Calculated properties

crystal & symmetry & system & functional & remark & highest phonon wavenumber at q = 0 (without LO–TO splitting) [cm-1] & lab value \\
\hline
CuAu-ordered GaP$_{0.5}$As$_{0.5}$ & - & - & GFN1-xTB (tight binding) & without LO-TO splitting & 296 & - \\
ordered Mg$_{0.5}$Zn$_{0.5}$SnO$_{3}$ & R3, no. 146 & - & MACE-MPA-0 (machine-learned potential) & without LO-TO splitting & 666 & - \\
zinc silicon nitride & R3m, no. 160 & (0001)-plane biaxial strain: -2.4% & LDA & without LO-TO splitting & 1052 & - \\
Cu1 I1 Mg1 P1 & P4/mmm, no. 123 & - & PET-OMat-S (machine-learned potential) & without LO-TO splitting & 275 & - \\
Ga1 Sc1 Se2 Te1 & R3m, no. 160 & - & optB88-vdW & without LO-TO splitting & 258 & - \\
ordered Cd$_{0.75}$Zn$_{0.25}$Se & Cmmm, no. 65 & - & PET-MAD-S 1.6 (machine-learned potential) & without LO-TO splitting & 233 & - \\
NbMo2CrN4 & P-6m2 & - & MACE-MPA-0 (machine-learned potential) & without LO-TO splitting & 583 & - \\
Ga1 O4 V2 & Fd-3m, no. 227 & - & SevenNet-l3i5 (machine-learned potential) & without LO-TO splitting & 604 & - \\
boron nitride & - & nanosheet & PBEsol & without LO-TO splitting & 1359 & - \\
ordered Si$_{0.5}$Ge$_{0.5}$ & P3m1, no. 156 & at p = 4 GPa & rev-vdW-DF2 & without LO-TO splitting & 502 & Si0.5Ge0.5 (diamond-type random alloy, Fd-3m): highest zone-centre phonon 490 cm⁻¹ (film, 300 K, Raman scattering) \\
ordered Ge$_{0.75}$Si$_{0.25}$ & P3m1, no. 156 & +1.8% [1-100]/[0001] shear strain & PBEsol & without LO-TO splitting & 391 & - \\
wurtzite aluminum nitride & - & - & PBEsol & without LO-TO splitting & 718 & AlN (F-43m): highest zone-centre phonon 646 cm⁻¹ (film, infrared spectroscopic ellipsometry) \\
rhombohedral antimony triiodide & R-3, no. 148 & at p = 8 GPa & PBE+D3(BJ) & without LO-TO splitting & 194 & SbI3 (R-3) at ambient pressure: highest zone-centre phonon 177 cm⁻¹ (powder, Au mode, dispersed in Nujol, infrared absorption) \\
SrCaCd4P4 & C2/m & - & PET-OMAD-S (machine-learned potential) & without LO-TO splitting & 289 & - \\
1T-niobium diselenide & - & -1.5% (0001) biaxial strain, out-of-plane dimension fixed & PBE+D3(BJ) & without LO-TO splitting & 318 & - \\
Ba2 O6 Pb1 Zr1 & Fm-3m, no. 225 & - & revTPSS & without LO-TO splitting & 750 & - \\
InGaAlN3 & Cm & - & PET-OMat-S+D3(BJ) (machine-learned potential) & without LO-TO splitting & 744 & - \\
In2 Li1 Ru1 & Fm-3m, no. 225 & (110)-plane biaxial strain: +3% & PBE & doubtful: the differences between the cells may be largely numerical noise or rounding; without LO-TO splitting & 345 & - \\
Nb1 Si2 Zr1 & Pmc2$_{1}$, no. 26 & - & PET-OMAD-S (machine-learned potential) & without LO-TO splitting & 419 & - \\
CdZn5SeTe5 & P3m1 & - & SevenNet-l3i5 (machine-learned potential) & without LO-TO splitting & 187 & - \\
SrAl2ZrO6 & R32 & - & SevenNet-l3i5 (machine-learned potential) & without LO-TO splitting & 752 & - \\
wurtzite gallium phosphide & P6$_{3}$mc, no. 186 & +2% (10-10) biaxial strain, out-of-plane dimension fixed & GFN1-xTB (tight binding) & without LO-TO splitting & 291 & unstrained GaP (zinc blende, F-43m): highest zone-centre phonon 367 cm⁻¹ (Raman spectroscopy) \\
NbCo2Al & P4/mmm & - & AM05 & without LO-TO splitting & 355 & - \\
rutile germania & P4$_{2}$/mnm, no. 136 & - & MACE-MPA-0 (machine-learned potential) & without LO-TO splitting & 775 & highest zone-centre phonon 873 cm⁻¹ (rutile-type, 300 K, micro-Raman spectroscopy) \\